Compound, Symmetry, System, Theory, Average volume per atom [Å³/atom], experiment
monoclinic SnSi₄Ge₂C₃, "Cm, No. 8", -, HISS, 14.8, -
monoclinic Li₂ZnSnSTe₃, "Cm, No. 8", -, r²SCAN, 28.3, -
B2 CdO, -, -, vdW-DF3-opt2, 12.3, CdO (Fm-3m): volume = 12.94 Å³/atom (diffraction)
LaTiTaO6, P-31c, -, r²SCAN, 13.5, -
tetragonal Li₂BaSnO₄, "I4̄2m, No. 121", -, GGA-PBEsol, 13.8, -
triclinic Zn₂SnSiSb₃P, "P1, No. 1", -, GGA-PBEsol, 26.6, -
Mg4PtCu, I422, -, LDA, 17.2, -
MgTi2O4, Fd-3m, +1% uniaxial strain along [001], HSE, 10.8, -
cubic Cs₂PtCl₆, "Fm3̄m, No. 225", -, r²SCAN, 30.6, volume = 29.35 Å³/atom (diffraction)
Pt2Ge3S2Se3, R3m, at 0.5 GPa, GGA-PBEsol, 18.6, -
cubic Ti₃InN, "Pm3̄m, No. 221", -, LDA, 13.9, -
orthorhombic LaLuAg₂Cu₂Zn₆, "Imm2, No. 44", -, r2SCAN+D4, 17.0, -
Mg3GeO, Imma, -, HISS, 14.7, -
chalcopyrite AgAlS₂, -, external pressure of 1.5 GPa, GGA-PBEsol, 20.3, AgAlS2 (I-42d) at ambient pressure: volume = 20.80 Å³/atom (diffraction)
delta-AuSn, "P6₃/mmc, No. 194", -, HSE, 23.0, volume = 22.35 Å³/atom (diffraction)
Ti4AlN2S, P-6m2, -, GGA-PBEsol, 12.4, -
Cd2ZnSeTe2, Cmc21, -, r²SCAN, 30.6, -
orthorhombic In₂Al₂PSb₂As, "Pmm2, No. 25", -, PBEsol+D3(BJ)+SOC, 26.8, -
rhombohedral Ta₂GaB, "R3m, No. 160", -, HSE, 14.9, -
orthorhombic Ba₂SrS₃, "Immm, No. 71", -, r²SCAN, 31.3, -
NiPdIn4, P4/mmm, -, r2SCAN+rVV10, 20.4, -
cubic ScMnFe₄, "F4̄3m, No. 216", -, MACE-MPA-0 (machine-learned potential), 13.5, -
wurtzite CdSe, -, -, PBEsol+D3(BJ), 27.4, volume = 28.05 Å³/atom (diffraction)
tetragonal VRh₄, "I4/m, No. 87", -, GGA-PBEsol, 13.3, -